Computed values

[PBE0@PBE] monoclinic Sn2GeSi3N8 (#6), biaxially strained by -3% in the (001) plane: theoretical smallest direct gap = 3.890 eV
[PET-OMat-S (machine-learned potential)] fcc gold: longitudinal wave velocity of the polycrystalline aggregate = 2.717 km s⁻¹, transverse sound velocity vt of the polycrystalline aggregate = 0.358 km s⁻¹, ΘD (elastic) = 46.58 K [experiment: longitudinal speed of sound 3.24 km/s (polycrystal, 295 K), transverse speed of sound 1200 m/s (293 K, hard drawn), Debye temperature 170 K (fcc)]
[r2SCAN] orthorhombic SnWO5 (#31), (010)-plane biaxial strain: -4.5%, cell clamped out of plane: average of the two in-plane principal stresses (tension taken as positive) = -25.05 GPa
[PBEsol+SOC] trigonal YInAlN3 (#156): theoretical smallest direct gap = 1.889 eV
[GW (G0W0 from PBE)] Al4P3As (Cm), +1.2% biaxial strain in the (001) plane: theoretical smallest direct gap = 2.413 eV
[PBEsol] orthorhombic Hf2ZrSe6 (#71): E_form = -0.99 eV per atom
[rev-vdW-DF2] tetragonal As2S2Te (#109): E_form = -0.03 eV per atom
[MACE-MPA-0+D3(BJ) (machine-learned potential)] trigonal Sc2InGaO6 (#164) (remark: without LO-TO splitting): highest Γ-point phonon frequency = 610 1/cm
[PBEsol+D3(BJ)] tellurium-I, uniaxial [1-100] strain of +1%: cell volume per atom = 31.0 Å^3/atom [experiment: unstrained Te (P3121): volume 34.00 Å³/atom (diffraction)]
[PBE] monoclinic Zn3Sb2O8 (#15): cell volume per atom = 15.9 Å^3/atom
[SCAN] cubic SiSn (#225) (remark: doubtful: it includes the strain energy of another functional's geometry): E_form = 0.47 eV per atom
[rev-vdW-DF2] hexagonal W3MoSe8 (#187), uniaxial [11-20] strain of +1%: cell volume per atom = 20.7 Å^3/atom
[EAM (force field)] face-centered cubic platinum: longitudinal wave velocity of the polycrystalline aggregate = 3.776 km s⁻¹, transverse sound velocity vt of the polycrystalline aggregate = 1.444 km s⁻¹, ΘD (elastic) = 194.7 K [experiment: longitudinal speed of sound 4.15 km/s, transverse speed of sound 1730 m/s (293 K), Debye temperature 240 K (low-temperature value)]
[PBE] trigonal AlBNP (#156), biaxially strained by +1% in the (0001) plane: cell volume per atom = 11.8 Å^3/atom
[PBEsol] c-zirconium(IV) nitride (#220) (remark: doubtful): static dielectric constant ε0 = 38.2 [experiment: Zr3N4 (amorphous): static permittivity 36 (film, grown by atomic layer deposition)]
[PBE] CuPt-ordered Ga2PAs (#160): cell volume per atom = 22.2 Å^3/atom